DFT results

Within PBEsol, 35 nm of Si with 4×10²⁰ cm⁻³ P on 5×10¹⁸ cm⁻³ Ga, after 0.001 s at 1180 °C is found to have a dopant drive-in distance of 1.85 nm, a Rsh of 149 Ω/sq, a junction steepness of 0.464 nm/decade and a N_active at the surface of 31.5 10¹⁹ cm⁻³.
calcite-type scandium borate (space group R-3c, no. 167) was studied in DFT (r2SCAN), where its cell volume per atom equals 10 Å3/atom. Experiment gives ScBO3 (R-3c) a volume of 9.93 Å³/atom (diffraction).
FeMgLaH7 (space group R-3m, no. 166) was studied in DFT (r2SCAN), where its total magnetic moment per atom equals 0.0 μ_B/atom.
Within DFT (r2SCAN), B2 ZrPd (space group Pm-3m) is found to have a cell volume per atom of 19 Å3/atom.
Within DFT (r2SCAN), Ni2BaAs2 (space group P4/mmm, no. 123) is found to have a cell volume per atom of 20 Å3/atom.
Within DFT (r2SCAN), RuLaSi (space group P4/nmm, no. 129) is found to have a cell volume per atom of 22 Å3/atom. Experimentally, RuLaSi (P4/nmm) has a volume of 20.92 Å³/atom (diffraction).
The (101) surface of Zn2SbI (space group I-42d) was studied in r2SCAN+rVV10, where its ionisation potential (IP) with the slab's exchange-correlation functional equals 5.31 eV and its electron affinity calculated with the slab's functional equals 3.65 eV.
Within hybrid DFT (HSE06), Cu3K3Se2S (space group Cmcm, no. 63) is found to have a calculated band gap of 2.5 eV.
Within hybrid DFT (HSE06), HgTh(AsO4)2 (space group I-4) is found to have a calculated minimum direct energy gap of 4.07 eV.
fluorite-type lead dioxide was studied in DFT (PBE), where its total magnetic moment per atom equals 0.0 μ_B/atom.
Sc4C2PI (space group R-3m, no. 166) was studied in DFT (r2SCAN), where its fraction of the Wulff shape covered by the predominant {hkl} family equals 71 %, its elongation of the crystal's equilibrium form equals 1, its sphericity of the Wulff shape equals 0.55 and its energy of formation for a particle 5 nanometres in size equals -0.946 eV/atom.
Si: silicon with 2 Cu and 1 Si added, structure 59c850 was studied in DFT (r2SCAN), where its ΔE vs. initial structure equals -1.45 eV.